[DFT-PBE] monoclinic ordered Hf₀.₂₅Zr₀.₇₅S₂ (C2/m, no. 12): D_calc = 4.797 g/cc, ⟨d_NN⟩ = 2.610 Å, unit-cell edge length a = 15.12 Å, b = 4.345 Å, length of lattice vector c = 7.570 Å, conventional unit-cell parameter β = 99.45 degrees
[DFT-PBEsol] cubic K₂SbNbO₆ (Fm3̄m, no. 225): D_calc = 5.126 g/cc, ⟨d_NN⟩ = 2.150 Å, unit-cell edge length a = 7.958 Å, mean distance between the antimony site and the 6 closest atoms = 1.997 Å
[DFT-PBE] TlBiTe2 (R-3m): D_calc = 7.648 g/cc, ⟨d_NN⟩ = 3.252 Å, unit-cell edge length a = 4.584 Å, length of lattice vector c = 23.93 Å, mean distance between the bismuth site and the 6 closest atoms = 3.185 Å [measured: density = 8.06 g/cm³ (rhombohedral, experimental density), a = 4.527 Å (X-ray diffraction)]
[DFT-PBE] tetragonal SrPbSn₂O₆ (P4/mmm, no. 123): D_calc = 7.463 g/cc, ⟨d_NN⟩ = 2.227 Å, unit-cell edge length a = 4.119 Å, length of lattice vector c = 8.239 Å, mean distance between the tin site and the 6 closest atoms = 2.060 Å
[DFT-PBE] monoclinic Si₂TeO₃ (C2, no. 5): D_calc = 3.203 g/cc, ⟨d_NN⟩ = 1.781 Å, unit-cell edge length a = 8.953 Å, b = 4.983 Å, length of lattice vector c = 6.032 Å, conventional unit-cell parameter β = 116.7 degrees
[DFT-PBEsol] cubic KAgWCl₆ (F4̄3m, no. 216): D_calc = 4.217 g/cc, ⟨d_NN⟩ = 2.561 Å, unit-cell edge length a = 9.495 Å, mean distance between the silver site and the 12 closest atoms = 3.357 Å
[DFT-PBEsol] cubic ordered Hf₀.₇₅Zr₀.₂₅N (Pm3̄m, no. 221): D_calc = 12.39 g/cc, ⟨d_NN⟩ = 2.253 Å, unit-cell edge length a = 4.506 Å, mean distance between the zirconium site and the 6 closest atoms = 2.253 Å
[DFT-PBEsol] tetragonal KInSe₂ (I4̄2d, no. 122): D_calc = 4.062 g/cc, ⟨d_NN⟩ = 2.748 Å, unit-cell edge length a = 7.509 Å, length of lattice vector c = 9.043 Å, mean distance between the potassium site and the 4 closest atoms = 3.239 Å
[DFT-PBEsol] trigonal Co₃Ni₄Si₄ (P3m1, no. 156): D_calc = 7.174 g/cc, ⟨d_NN⟩ = 2.280 Å, unit-cell edge length a = 3.815 Å, length of lattice vector c = 9.623 Å, mean radius of the first coordination shell around the silicon site = 2.428 Å
[DFT (LDA)] rhombohedral AlBAsSb (R3m, no. 160): D_calc = 5.175 g/cc, ⟨d_NN⟩ = 2.220 Å, unit-cell edge length a = 3.255 Å, length of lattice vector c = 24.60 Å, mean radius of the first coordination shell around the aluminum site = 2.570 Å
[DFT-PBEsol] monoclinic Na₂NiO₂ (P2₁/m, no. 11): D_calc = 3.770 g/cc, ⟨d_NN⟩ = 2.046 Å, unit-cell edge length a = 5.417 Å, b = 2.800 Å, length of lattice vector c = 8.249 Å, conventional unit-cell parameter β = 105.8 degrees
[DFT-PBE] monoclinic TaVO₅ (Pm, no. 6): D_calc = 5.728 g/cc, ⟨d_NN⟩ = 1.830 Å, unit-cell edge length a = 3.838 Å, b = 3.679 Å, length of lattice vector c = 6.520 Å, conventional unit-cell parameter β = 100.9 degrees